Calculated properties

Compound  Symmetry  Case  Method  Remark  Result  experimental value
tetragonal strontium zirconium oxide SrZrO₃  No. 99  -  PBE  -  volume 14.5 Å³ per atom  SrZrO3 (Pnma): volume = 13.79 Å³/atom (diffraction)
rhombohedral BaTiO₃  -  -  SevenNet-l3i5 (machine-learned potential)  -  volume 13.6 Å³ per atom  volume = 12.83 Å³/atom (diffraction)
rhombohedral ordered In₁.₅Ga₀.₅O₃  No. 146  -2.4% equibiaxial strain in (112̄0)  PET-MAD-S 1.6 (machine-learned potential)  -  E(ε) − E(0) 12.77 meV/atom; avg. in-plane stress (+ = tension) -7.359 GPa  -
rhombohedral AuGaOTe  No. 160  P = 2 GPa  PET-OMat-S (machine-learned potential)  -  volume 18.6 Å³ per atom  -
orthorhombic ordered InTe₀.₂₅Se₀.₅S₀.₂₅  No. 42  -1.5% equibiaxial strain in (001)  PET-OMat-S (machine-learned potential)  -  volume 29.3 Å³ per atom  -
tetragonal WSi₂  -  -2.4% equibiaxial strain in (001)  PET-MAD-S 1.6 (machine-learned potential)  -  minimum optical phonon frequency ω_min at the Γ point (imaginary modes negative) 307.6 cm⁻¹  -
PtHg2  P4/mmm  +3% uniaxial strain along [110], other dimensions held  PBEsol  -  electronic density of states near the Fermi level (within about 0.2 eV) 0.337 states/eV per atom; mean Fermi speed 9.140 10⁵ m/s; uniaxial stress (tension positive) 2.900 GPa  -
rhombohedral ordered ZnSe₀.₂Te₀.₈  No. 160  -  revTPSS  -  direction-averaged hole mass m_h (harmonic mean) 0.219 m_e  -
trigonal ordered Sc₀.₅Ga₀.₅N  No. 156  -  PBE  -  K_0 146 GPa  -
trigonal ordered Hf₁.₅Ti₀.₅NbN₃  No. 164  +1.5% biaxial strain parallel to (0001), zero out-of-plane strain  r2SCAN  -  electronic density of states near the Fermi level (within about 0.4 eV) 0.362 states/eV per atom; E(ε) − E(0) 9.696 meV/atom; avg. in-plane stress (+ = tension) 9.487 GPa  -
tetragonal lanthanum iron aluminum oxide La₂FeAlO₆  No. 87  -1.5% equibiaxial strain in (110)  PBE  doubtful: the cells may be in different spin or electronic states, so their differences needn't come from the stated change  net magnetic moment μ 0.10 μ_B/atom  -
rhombohedral lead mercury selenide PbHgSe₂  No. 160  using the PbHgTe₂ cell parameters  HSE06@PBE  -  computed E_g (direct) 0.751 eV  -
WAl2  Fm-3m  on the lattice of TaAl2  r2SCAN  doubtful  electronic density of states near the Fermi level (within about 0.2 eV) 1.055 states/eV per atom  -
orthorhombic GaAlNP  No. 25  -0.5% axial strain in the [100] direction  LDA  doubtful: it includes the strain energy of another functional's geometry  E(ε) − E(0) -1.114 meV/atom  -
GaAlN2  P3m1  +1% uniaxial strain along [11-20]  GW (G0W0@PBEsol)  -  computed E_g (direct) 4.246 eV  -
MgSiSb2  R-3m  -  PBE  -  electronic density of states near the Fermi level (within about 0.2 eV) 0.550 states/eV per atom; mean Fermi speed 6.998 10⁵ m/s; total-energy difference E − E_Pna21 107.9 meV/atom  -